LAK predicts that MgPbS2 (P4/mmm) has an average volume per atom of 23.8 Å³ per atom. PET-OMAD-S (machine-learned potential) predicts that tetragonal AlB₂P₂As (I4̄m2) (+0.5% uniaxial strain parallel to [001]) has a lattice thermal conductivity (κxx + κyy + κzz)/3 at room temperature of 107.2 W/m-K, a lattice thermal conductivity κ⊥ (normal to c) at room temperature of 128.1 W/m-K and an average κL at room temperature (isotopically pure) of 109.3 W/m-K. PBEsol gives PdTe2 (P-3m1) (at 0.5 GPa) a N(E) within ~0.2 eV of EF of 0.479 states/eV per atom, an avg. Fermi velocity vF of 6.752 10⁵ m/s, a Hill-averaged shear modulus GH of 32.13 GPa, an E_VRH of 84.01 GPa, a c11 of 132.3 GPa and a c12 of 56.25 GPa. PBEsol gives L11 PtCu (+1.5% uniaxial strain parallel to [0001]) an average volume per atom of 13.5 Å³ per atom. PBEsol predicts that AlPt (Pm-3m) (on the lattice of ScPt) has a N(E) within ~0.2 eV of EF of 0.380 states/eV per atom, an intraband plasma frequency ωp (isotropic average) of 7.338 eV and a product of resistivity and electron mean free path, averaged over directions of 9.029 10⁻¹⁶ Ω m². r2SCAN gives tetragonal TiNb₂Al (P4/mmm) a N(E) within ~0.2 eV of EF of 1.040 states/eV per atom, an avg. Fermi velocity vF of 2.723 10⁵ m/s, a c11 of 164.7 GPa, a c12 of 168.5 GPa, a c13 of 107.6 GPa and a c33 of 241.2 GPa. PET-OMAD-S (machine-learned potential) gives MgZn2-type ZrOs₂ a c44 of 63.07 GPa, a VRH Poisson's ratio of 0.368, a longitudinal sound speed in the polycrystalline material of 4.790 km/s, a speed of sound (shear waves, polycrystal) of 2.186 km/s and a Debye temperature from elastic wave velocities of 288.4 K. Measurements on it find a Debye temperature of 346 K (polycrystal, calorimetric, low-temperature heat capacity). PBEsol gives rock-salt SnSe (Fm-3m) a Hill-averaged shear modulus GH of 32.40 GPa, an E_VRH of 81.49 GPa, a c11 of 146.3 GPa, a c12 of 10.81 GPa, a c44 of 18.79 GPa and a VRH Poisson's ratio of 0.257. Experiment gives SnSe (α, Pnma) a shear modulus of 16 GPa, a Young's modulus of 39 GPa and a Poisson's ratio of 0.22. HSE06@PBE gives brucite MgH2O2 (P-3m1) a calculated smallest direct gap of 6.503 eV. PBEsol+SOC gives cubic TiMo (Pm3̄m) an average volume per atom of 15.3 Å³ per atom. r2SCAN predicts that trigonal InAuPdSn (P3m1) (remark: without LO-TO splitting) has a maximum zone-center phonon frequency (no LO-TO splitting) of 181 1/cm. PBEsol gives antifluorite Na2Se (Fm-3m) a calculated E_gap of 1.99 eV. r2SCAN predicts that Nb (Im-3m) (at 4 GPa) has a N(E) within ~0.2 eV of EF of 1.447 states/eV per atom and an avg. Fermi velocity vF of 5.889 10⁵ m/s. PBE gives tetragonal In (I4/mmm) ((110) biaxial strain, ε = +1%) an average volume per atom of 28.1 Å³ per atom. Experimentally, unstrained In (I4/mmm) has a volume of 26.02 Å³/atom (diffraction). PBEsol gives BeZnSeTe (R3m) (-3% biaxial strain in the (0001) plane, other dimensions held) a calculated E_gap of 1.58 eV. revTPSS gives trigonal ordered Ga₀.₅Al₀.₅N (P3m1) a calculated E_gap of 2.57 eV.